DFT results

| compound | symmetry | functional | volume [Å³ per atom] | observed |
|---|---|---|---|---|
| cubic perovskite BaPaO₃ | - | DFT (r2SCAN) | 18.1 | - |
| Bi2 Hg2 Li1 Na1 | P3̄m1, No. 164 | DFT (r2SCAN) | 27.5 | - |
| Cd7 K2 | P3̄m1, No. 164 | DFT (r2SCAN) | 27.4 | - |
| B1 barium telluride | - | DFT (r2SCAN) | 44.0 | volume = 42.62 Å³/atom (diffraction) |
| calcium cyanamide | I4/mcm, No. 140 | DFT (r2SCAN) | 12.1 | CaCN2 (R-3m): volume = 14.54 Å³/atom (diffraction) |
| Ge3 Rb8 S8 | Cm, No. 8 | r²SCAN+rVV10 | 31.6 | - |
| H8 Os1 Sr1 | Ccce, No. 68 | r²SCAN+rVV10 | 9.2 | - |
| Ga4SiP2S | I-4 | DFT (r2SCAN) | 20.9 | - |
| Ti2WGe2 | Immm | DFT (r2SCAN) | 16.2 | - |
| Ga3 Li1 Mg2 | Cmmm, No. 65 | DFT (r2SCAN) | 17.3 | - |
| Cu1 P3 Sr2 Zn2 | P6₃/mmc, No. 194 | DFT (r2SCAN) | 20.6 | - |
| Nb2 O7 Sr3 | I4/mmm, No. 139 | r²SCAN+rVV10 | 13.9 | - |
| C1 N2 Ta1 Zr2 | I4/mmm, No. 139 | DFT (r2SCAN) | 11.8 | - |
| Be2 Ge1 Se4 | I4̄, No. 82 | DFT (r2SCAN) | 20.6 | - |
| I3 Li1 Sn1 | R3̄, No. 148 | optB86b-vdW | 35.8 | - |
| Cl2 Rb1 Tl1 | R3̄m, No. 166 | r²SCAN+rVV10 | 33.6 | - |
| tetragonal bismuth oxide bromide | P4/nmm, No. 129 | DFT (r2SCAN) | 21.9 | volume = 20.64 Å³/atom (diffraction) |
| Ga2 In1 Se3 | Cm, No. 8 | r²SCAN+rVV10 | 26.2 | - |
| Be2 Pd5 Y1 | I4/mmm, No. 139 | DFT (r2SCAN) | 14.2 | - |
| I4 In2 Sn1 | Cmmm, No. 65 | r²SCAN+rVV10 | 44.5 | - |
| Ni1 Si8 | R3m, No. 160 | DFT (r2SCAN) | 18.0 | - |
| B2 Co3 Hf1 | P6/mmm, No. 191 | DFT (PBEsol) | 9.9 | volume = 10.27 Å³/atom (diffraction) |
| Cu1 Sr1 | P6₃/mmc, No. 194 | r²SCAN+rVV10 | 30.6 | - |
| Cs4AgGaTe4 | I222 | DFT (r2SCAN) | 44.6 | - |